We ran r²SCAN+rVV10 on rhombohedral dicalcium nitride (Ca2N) [#166] and found that its mean atomic volume is 24 Å^3/atom. Experiment gives Ca2N (R-3m) a volume of 24.02 Å³/atom (298 K, diffraction).
When TaMoS2Se2 [P3m1] is calculated with PBE+D3(BJ), the mean atomic volume is 19 Å^3/atom.
When trigonal C4 Ge1 Si4 Sn1 [#156] (4 GPa) is calculated with rev-vdW-DF2, the mean atomic volume is 13 Å^3/atom.
When orthorhombic Cd1 Ge1 Na2 O4 [#25] is calculated with DFT (PBEsol), the mean atomic volume is 12 Å^3/atom.
We ran DFT (PBE) on trigonal ordered PbS0.5Se0.5 [#156] and found that its mean atomic volume is 35 Å^3/atom.
We ran MACE-MPA-0 (machine-learned potential) on L12 TaCo3 [Pm-3m] and found that its mean atomic volume is 12 Å^3/atom. In the lab, it shows a volume of 12.36 Å³/atom (diffraction).
We ran r2SCAN meta-GGA on orthorhombic ruthenium germanide (RuGe2) [#64] (-1% equibiaxial strain in (001)) and found that its mean atomic volume is 16 Å^3/atom.
When monoclinic scandium aluminate (ScAlO3) [#8] is calculated with MACE-MPA-0 (machine-learned potential), the mean atomic volume is 11 Å^3/atom. Experiment gives ScAlO3 (Pnma) a volume of 9.30 Å³/atom (293 K, diffraction).
We ran DFT (PBE) on InGaAsSb [R3m] (+1.2% biaxial strain in the (0001) plane) and found that its mean atomic volume is 31 Å^3/atom.
When tetragonal Mn-Sn compound Mn3Sn [#139] (+3.6% equibiaxial strain in (001)) is calculated with CHGNet 0.3.0 (machine-learned potential) (remark: doubtful: it relaxed to a cell whose proportions differ from the given one's by over 8%), the mean atomic volume is 16 Å^3/atom. As measured, unstrained Mn3Sn (P63/mmc) has a volume of 15.77 Å³/atom (diffraction).
When monoclinic titanium orthosilicate (TiSiO4) [#5] (+1.5% equibiaxial strain in (100)) is calculated with rigid-ion Morse (force field), the mean atomic volume is 19 Å^3/atom.
When orthorhombic Th-Ga compound ThGa [#62] (uniaxially strained by -1.5% along [001]) is calculated with r2SCAN meta-GGA, the mean atomic volume is 26 Å^3/atom. Experimentally, unstrained ThGa (Pnma) has a volume of 25.58 Å³/atom (diffraction).
We ran r2SCAN meta-GGA on BaSr2Ge3O9 [P4/mmm] (+1.5% biaxial strain in the (110) plane) and found that its mean atomic volume is 12 Å^3/atom.
We ran DFT (PBEsol) on zinc-blende cadmium selenide and found that its mean atomic volume is 28 Å^3/atom. Measurements on CdSe (P63mc) find a volume of 28.05 Å³/atom (diffraction).
When monoclinic Ag6 Cr1 Ge1 S8 [#6] (-1% equibiaxial strain in (010)) is calculated with DFT (PBEsol), the mean atomic volume is 21 Å^3/atom.
When wurtzite indium arsenide is calculated with GFN1-xTB (tight binding), the mean atomic volume is 28 Å^3/atom. Experimentally, InAs (F-43m) has a volume of 27.79 Å³/atom (diffraction).